vdW-DF-cx gives Heusler Co2MnGa in Fm-3m (+2% biaxial strain in the (111) plane) a calculated Eg of 0.0 eV. Experiment gives unstrained Co2MnGa (Fm-3m) a band gap of 0 eV (a metal, no gap).